DFT results

BrF₂Na [R-3m], at a pressure of 10 GPa by DFT-HSE06 → lattice constant a 3.434 Å, lattice constant c 17.49 Å, density 3.929 g/cm³, mean distance to the nearest neighbour 2.008 Å, shortest distance from F to its first shell of neighbours 1.942 Å, longest distance from F to its first shell of neighbours 1.942 Å
GaSe₂Y₃ [Immm], at a pressure of 3 GPa by DFT-PBEsol → density of states within about 0.2 eV of the Fermi level 0.226 states/eV per atom
AgAu₃ [Pmm2] by RPA@PBEsol (remark: doubtful: it includes the strain energy of another functional's geometry) → energy of formation -0.02 eV/atom
ordered In₀.₅Ga₀.₅P [P3m1], -0.75% (0001) biaxial strain by GLLB-SC → hole mass (harmonic mean over directions) 0.262 m_e
SrCa2Te3 [P-3m1] by PET-OMat-S (machine-learned potential) → lowest optical phonon at the zone centre (negative if imaginary) 63.89 cm⁻¹
Pt2Ag5Au5 [Pmmm], -2% uniaxial strain along [010] by DFT-r2SCAN (remark: doubtful) → energy relative to the unstrained cell 1.585 meV/atom
ordered Mg₀.₂Cd₀.₄Zn₀.₄O [P1], ordered, space group Cm by SevenNet-l3i5+D3(BJ) (machine-learned potential) → volume 13.7 Å³/atom
AgIr₂Rh₃ [P3m1] by WC (remark: doubtful: it includes the strain energy of another functional's geometry) → energy of formation 0.12 eV/atom
Al₅In₂P₅Sb₂ [R3m], uniaxial [11-20] strain of +3% by DFT-HSE06 → calculated band gap 0.70 eV
Co₆Hf₇ [R-3m] by DFT-PBEsol → energy of formation -0.31 eV/atom
Cu₂Fe₃Ir₃ [Cmmm] by DFT-r2SCAN → density of states within about 0.2 eV of the Fermi level 0.702 states/eV per atom, spin polarisation near the Fermi level -9.24 %, largest spin moment on one atom 3.057 μB
MgPbSe₂Sn₃Te₃ [Amm2] by DFT-r2SCAN → lattice constant a 6.209 Å, lattice constant b 6.211 Å, lattice constant c 31.10 Å, density 6.248 g/cm³, mean distance to the nearest neighbour 2.939 Å, shortest distance from Sn to its first shell of neighbours 2.818 Å
NiPV₆ [Pm-3] by PBEsol+DMFT → largest lasting moment of a d shell in the paramagnet 0.338 μB, largest instantaneous moment of a d shell 1.887 μB, mass enhancement of the quasiparticles 1.380
CoIr₂Zn [C2/m], spin-parallel state by DFT-r2SCAN → net moment 0.66 μB/atom
CsSnBr3 [P4/mbm] by DFT-HSE06 → calculated smallest direct gap 1.138 eV
PX-phase O₃PbTi by DFT-r2SCAN → lattice constant a 12.47 Å, lattice constant c 3.790 Å, density 6.832 g/cm³, mean distance to the nearest neighbour 1.919 Å, shortest distance from O to its first shell of neighbours 1.774 Å, longest distance from O to its first shell of neighbours 1.957 Å; vs experiment: a = 12.385, c = 3.82 Å (293 K, diffraction); O3PbTi (tetragonal, P4mm): density = 7.94 g/cm³ (calculated from crystal structure)